Calculated properties

DFT-PBEsol run on FeMn4Ni4Pt (#99), +0.8% (001) biaxial strain finished: unit-cell parameter a = 2.917 Å, c lattice constant = 14.20 Å, mass density = 9.700 g cm⁻³, mean NN distance = 2.477 Å, shortest center-to-vertex distance in the Pt coordination polyhedron = 2.556 Å, distance from Pt to its farthest first-shell neighbor = 2.986 Å
HSE06+D3 run on CO2 (Pnma), at 1.5 GPa finished: volume = 13.3 Å³/atom [experiment: CO2 (Pa-3) at ambient pressure: volume 14.82 Å³/atom (150 K, diffraction)]
DFT-HSE06 run on Al5CoNiTi4 (#6), -3% (010) biaxial strain finished: average DOS within approximately ±0.4 eV of the Fermi level = 0.377 states/eV per atom, E(ε) − E(0) = 20.93 meV atom⁻¹, average in-plane stress (σxx + σyy)/2 (tensile > 0) = -7.752 GPa
DFT-r2SCAN run on Br6OsTl (#166) (remark: doubtful) finished: electron effective mass m* = 2.07 m_0